Crystal, Symmetry, Case, Functional, Remark, Calculated band gap [eV], experiment
Sr2Ca4SeTe5, "C2/m, monoclinic", +1% axial strain in the [010] direction, HSE12s, -, 2.34, -
NbGeAs, "P4/nmm, tetragonal", -, PBEsol+DMFT, -, 0.00, -
Ta5S8, "C2/m, monoclinic", pressurized to 4.5 GPa, DFT-LDA, -, 0.00, -
Ba4SbI5, "Immm, orthorhombic", -, r²SCAN, -, 1.68, -
La2OS2, "P4/nmm, tetragonal", -, TASK, -, 0.97, -
CrMo3, "Fm-3m, cubic", pressurized to 5 GPa, PBEsol+DMFT, -, 0.00, -
Mn2Pt3Au3, "Pmmm, orthorhombic", -, HSE, -, 0.00, -
Pb2CdSSe2, "I4mm, tetragonal", "+1.6% biaxial strain parallel to (001), zero out-of-plane strain", HSE, -, 0.64, -
Cs3Na6SbAs2O12, I222, -, HSE, -, 4.63, -
Yb2O2Se, "P-3m1, trigonal", pressurized to 3 GPa, HSE, doubtful: two programs disagree under PBEsol; 4f levels left out, 3.09, -
NaBiS2, "Pmmn, orthorhombic", -, PBEsol+D3(BJ), -, 0.99, "NaBiS2 (alloy, Fm-3m): band gap = 1.4 eV (nanostructure, optical absorption)"
Pd9Ni2Au, "P4/mmm, tetragonal", -, r²SCAN, -, 0.00, -